DFT results

monoclinic Zr₂TiGeO₈ (Cm), at 15 gigapascals
functional: PBEsol
V/N: 12 A^3/atom

orthorhombic cadmium germanium diarsenide (Fdd2)
functional: SevenNet-l3i5 (machine-learned potential)
V/N: 26 A^3/atom

Ga6SbPS4 (C2/m)
functional: PET-MAD-S 1.6 (machine-learned potential)
V/N: 19 A^3/atom

tetragonal germanium(IV) oxide (I4₁/amd)
functional: rigid-ion Morse (force field)
V/N: 10 A^3/atom
experiment: GeO2 (P42/mnm): volume 9.26 Å³/atom (diffraction)

AgIn (P-6m2), -2% uniaxial strain along [11-20]
functional: SevenNet-0 (machine-learned potential)
V/N: 22 A^3/atom

trigonal W₂S₃Se (P3m1)
functional: PBE+D3(BJ)
V/N: 18 A^3/atom

Sr2HfNbO6 (P4/mmm)
functional: LDA
V/N: 13 A^3/atom

monoclinic Ru₃IrO₈ (C2/m), (001) in-plane biaxial strain of -0.75%
functional: BLYP
V/N: 11 A^3/atom

tetragonal Fe₂CoAu (P4/mmm), (110) in-plane biaxial strain of -3%
functional: EAM (force field)
V/N: 12 A^3/atom

NiAs-type PtSb
functional: r2SCAN
V/N: 21 A^3/atom
experiment: volume 20.20 Å³/atom (diffraction)

hexagonal LaGa₂ (P6/mmm), (0001) in-plane biaxial strain of +0.5%
functional: PBE
V/N: 24 A^3/atom
experiment: unstrained LaGa2 (P6/mmm): volume 23.71 Å³/atom (diffraction)

trigonal HgZn₃S₄ (P3m1), (10-10) in-plane biaxial strain of +2%
functional: PBEsol
V/N: 21 A^3/atom

trigonal Cd₃SeTe₂ (P-3m1)
functional: PBEsol
V/N: 25 A^3/atom

ZrRuN2 (R-3m)
functional: BLYP
V/N: 11 A^3/atom

AuCuSn2 (P-6m2), -1.6% biaxial strain in the (0001) plane
functional: PBE
V/N: 21 A^3/atom

tetragonal In₂PAs (P-4m2), at 2 gigapascals
functional: PET-OMAD-S (machine-learned potential)
V/N: 26 A^3/atom

tetragonal SnGe (I-4m2)
functional: PET-OMat-S (machine-learned potential)
V/N: 24 A^3/atom

orthorhombic Ti₅VO₁₀ (Amm2)
functional: r2SCAN
V/N: 12 A^3/atom

hexagonal SiGe (P-6m2)
functional: RPBE
V/N: 23 A^3/atom

Al2PSb (P4/mmm)
functional: PET-OMAD-S (machine-learned potential)
V/N: 20 A^3/atom

hexagonal Sr₂TlAsI₂ (P-6m2), (0001) in-plane biaxial strain of +2.25%
functional: PET-MAD-S 1.6 (machine-learned potential)
V/N: 39 A^3/atom

B20 ruthenium monosilicide
functional: PBE
V/N: 13 A^3/atom

tetragonal MoCrNi₂ (P4/mmm)
functional: SevenNet-0 (machine-learned potential)
V/N: 12 A^3/atom

ZrSn3S8 (R-3m), -0.8% uniaxial strain along [0001]
functional: r2SCAN+D3(BJ)-ATM
V/N: 23 A^3/atom